Simulation summary

SbOCl (antimonyl chloride) (space group P2_1/c)
functional: r²SCAN
volume: 21.4 Å³/atom

Y2O2Te (yttrium oxytelluride) (space group P-3m1)
functional: HSE06
volume: 18.9 Å³/atom

ThOSe (space group P4/nmm)
functional: r²SCAN+rVV10
volume: 19.1 Å³/atom
measured: volume 19.10 Å³/atom (diffraction)

CsLiCl2 (space group P4/nmm)
functional: r²SCAN
volume: 28.7 Å³/atom

CaZrF6 (calcium hexafluorozirconate) (space group P-31c)
functional: r²SCAN+rVV10
volume: 15.6 Å³/atom

W7Tc8 (space group Fm-3m)
functional: r²SCAN+rVV10
volume: 16.1 Å³/atom

Ir4LiRbB4 (space group P4/mmm)
functional: PBE
volume: 15.5 Å³/atom

Li2CdCl4 (space group Cmmm)
functional: r²SCAN
volume: 20.8 Å³/atom

Bi4YO4Cl7 (space group P-1)
functional: HSE06+D3
volume: 20.8 Å³/atom

ThZnN2 (space group P3m1)
functional: r²SCAN
volume: 15.6 Å³/atom

Mo8B4H (space group P-42m)
functional: r²SCAN
volume: 11.4 Å³/atom

Pr2FeAl4Si2 (space group I4/mmm)
functional: r²SCAN
volume: 19.5 Å³/atom